Simulation summary

LaIr₃ (No. 166)
functional: r2SCANh
mean atomic volume: 18 A^3/atom

inverse spinel MgIn₂S₄ (No. 74)
functional: revTPSS
mean atomic volume: 22 A^3/atom
experiment: MgIn2S4 (Fd-3m): volume 21.80 Å³/atom (diffraction)

Ca2Ta2O7 (C2)
functional: PBE
mean atomic volume: 13 A^3/atom
experiment: Ca2Ta2O7 (Fd-3m): volume 12.67 Å³/atom (diffraction)

full-Heusler Co₂FeGa
functional: r2SCAN+rVV10
mean atomic volume: 11 A^3/atom
experiment: volume 11.80 Å³/atom (diffraction)

YPtSb (No. 216)
functional: LAK
mean atomic volume: 25 A^3/atom
experiment: volume 23.05 Å³/atom (diffraction)

α-NaVO3 (C2/c)
functional: PBEsol
mean atomic volume: 14 A^3/atom
experiment: NaVO3 (Cc): volume 13.74 Å³/atom (diffraction)

cubic CaTiO3 (Pm-3m)
functional: HSE06
mean atomic volume: 11 A^3/atom
experiment: CaTiO3 (Pnma): volume 11.18 Å³/atom (diffraction)

antifluorite Na2S (Fm-3m)
functional: optB88-vdW
mean atomic volume: 23 A^3/atom
experiment: volume 23.39 Å³/atom (diffraction)

CaSiN2 (Pbca)
functional: optB86b-vdW
mean atomic volume: 12 A^3/atom
experiment: volume 12.11 Å³/atom (150 K, diffraction)

B2 RuAl
functional: RPBE
mean atomic volume: 14 A^3/atom
experiment: volume 13.39 Å³/atom (diffraction)

β-SrCN₂
functional: PBE0
mean atomic volume: 17 A^3/atom
experiment: volume 17.12 Å³/atom (293 K, diffraction)

HgIn2Te4 (I-42m)
functional: HSE06
mean atomic volume: 36 A^3/atom
experiment: HgIn2Te4 (I-4): volume 33.81 Å³/atom (diffraction)

vysotskite (PdS) (No. 84)
functional: r²SCAN
mean atomic volume: 17 A^3/atom
experiment: volume 17.08 Å³/atom (diffraction)

Na3WO4Cl (P4/nmm)
functional: BLYP
mean atomic volume: 18 A^3/atom
experiment: volume 16.83 Å³/atom (293 K, diffraction)

Sr3Ga3TaSi2O14 (P321)
functional: PBE+D3
mean atomic volume: 13 A^3/atom
experiment: volume 13.15 Å³/atom (diffraction)

Ba4Ag3Ge20 (Pm-3n)
functional: PBE
mean atomic volume: 25 A^3/atom
experiment: volume 23.59 Å³/atom (diffraction)